Computed values

r2SCAN+rVV10 predicts that the (100) surface of SrSn2Se5 [Pbam] has a surface energy σ of 0.39 J m⁻².
DFT-PBEsol predicts that In₂₆Zr [I4/mmm, #139] has a D_calc of 7.59 g cm⁻³, a signed distance to the hull of all other phases (positive above) of 45 meV/atom and a DOS at the Fermi level of 0.56 per eV per atom.
DFT-r2SCAN predicts that LiRh2O4 [P2/m] has a V/N of 10.9 Å³ per atom.
DFT-r2SCAN gives Pd₆Ac₂Si [R-3m, #166] a V/N of 19.7 Å³ per atom.
DFT-r2SCAN predicts that FeCoSn [P21/m] has a largest local moment of 3.01 Bohr magnetons, a μ_0M_s of 1.07 T, an absolute spin polarisation at the Fermi level of 50 % and a FM stabilisation energy against the most favourable competing order of 6.2 meV per magnetic atom. In the lab, FeCoSn (P63/mmc) shows a saturation moment per atom of 0.8567 μB (polycrystal, 5 K, SQUID magnetometry).
DFT-r2SCAN gives the (001) surface of NdBi11SbOSe7 [Cm] (remark: on the Se side of (001), with the saddle 0.71 eV below the gas) a r2SCAN H₂O(g) dissociative chemisorption barrier of 0.00 eV.
r2SCAN+rVV10 gives Ag₂Y₅Sb [I4/mcm, #140] a shear elastic modulus of 24 GPa and a modulus of elasticity of 65 GPa.
DFT-PBEsol gives RuPrSi [P4/nmm, #129] a B_0 of 86 GPa.